Simulation summary

1. monoclinic Pt1 Se8 Sn2 Zr1 [P2/m]: r²SCAN+D3(BJ) theoretical smallest direct gap 0.630 eV
2. triclinic Mn2 Ni3 Pt3 [P1]: r2SCAN net magnetic moment 0.00 μB/atom
3. monoclinic Te3 Y8 [C2/m], biaxial ε∥ = +2%, (100) plane: PBEsol volume 29.4 Å³/atom
4. Pd3Ni4 [Imm2], spins ferromagnetic: PBEsol volume 12.3 Å³/atom
5. orthorhombic Fe1 Ni14 Pt1 [Amm2]: r2SCAN net magnetic moment 0.88 μB/atom
6. orthorhombic Ca2 La1 Pd1 Pt2 Sn3 [Amm2]: PBEsol lattice constant a 4.174 Å, lattice constant b 12.74 Å, lattice constant c 7.486 Å, density 8.940 g/cm³, mean distance to the nearest neighbour 2.872 Å
7. rhombohedral Co3 Cu1 W2 [R-3m]: AM05 (remark: doubtful: it includes the strain energy of another functional's geometry) formation energy 0.15 eV/atom
8. cubic Cl6 Cs2 Na1 Ti1 [Fm-3m], P = 1.5 GPa: SOGGA11 theoretical band gap 0.00 eV
9. Ir2BC [P-6m2]: SevenNet-l3i5 (machine-learned potential) (remark: without LO-TO splitting) highest zone-center phonon frequency 621 cm-1
10. tetragonal Ba4 O10 Pb3 [I4/mmm]: PBEsol formation energy -1.93 eV/atom
11. triclinic Cu2 Ge1 S3 Te1 Zn1 [P1], P = 4 GPa: HSE06 theoretical smallest direct gap 1.154 eV
12. rhombohedral C1 Hf4 N4 Nb1 [R3m]: r2SCAN formation energy -1.69 eV/atom
13. monoclinic Ag1 Al15 Ni2 Ti3 [Cm]: SevenNet-0 (machine-learned potential) formation energy -0.21 eV/atom
14. tetragonal Al1 Ga2 [I4/mmm]: WC density of states within about 0.2 eV of the Fermi level 0.383 states/eV per atom, mean Fermi velocity 12.64 10⁵ m/s
15. monoclinic Al2 As1 In6 P2 Sb5 [Cm]: r2SCAN density 5.103 g/cm³, mean distance to the nearest neighbour 2.593 Å, lattice constant a 14.50 Å, lattice constant b 8.770 Å, lattice constant c 10.51 Å, β of the conventional cell 133.6 °
16. orthorhombic Li2 Mg1 S4 Si1 [Aem2]: LDA formation energy -1.11 eV/atom
17. rock-salt CdS [Fm-3m], at 5 GPa: HSE06 lattice constant a 5.361 Å, density 6.229 g/cm³, mean distance to the nearest neighbour 2.680 Å, shortest distance from Cd to its first shell of neighbours 2.680 Å, longest distance from Cd to its first shell of neighbours 2.680 Å, change in volume -5.299 %; vs observed: CdS (Fm-3m) at ambient pressure: a = 5.464 Å (powder); CdS (P63mc) at ambient pressure: density 4.84 g/cm³ (300 K)
18. rhombohedral Ir2 Ta3 Ti3 [R32]: PBEsol volume 15.9 Å³/atom
19. cubic Li1 Mg1 Ni1 Pb1 [F-43m]: PBEsol+DMFT largest lasting moment of a d shell in the paramagnet 0.041 μB, largest instantaneous moment of a d shell 0.894 μB, mass enhancement of the quasiparticles 1.159
20. tetragonal tin(II) selenide (SnSe) [I4/m], P = 2 GPa: PBEsol volume 28.9 Å³/atom; vs observed: SnSe (Fm-3m) at ambient pressure: volume 27.27 Å³/atom (diffraction)
21. rhombohedral Cu1 F6 La1 [R-3m]: PBEsol+SOC largest spin moment on one atom 1.065 μB, largest orbital moment on one atom, in size 0.088 μB
22. rhombohedral Hg2 Mg3 Se1 Te4 [R3m], biaxial ε∥ = -2%, (0001) plane: r2SCAN hole mass (harmonic mean over directions) 0.247 m_e, energy relative to the unstrained cell 6.347 meV/atom, mean in-plane stress, positive in tension -1.554 GPa
23. rhombohedral Ag1 Co1 Cu5 [R3m]: EAM (force field) shear modulus (Hill average) 30.01 GPa, Young's modulus (Hill average) 83.19 GPa, elastic constant C11 169.2 GPa, elastic constant C12 96.39 GPa, elastic constant C13 85.44 GPa, elastic constant C33 228.8 GPa
24. trigonal Mn2 Rh3 Sb1 [P-3m1], (0001) biaxial strain, ε∥ = +3%, ε⊥ = 0: AM05 net magnetic moment 1.59 μB/atom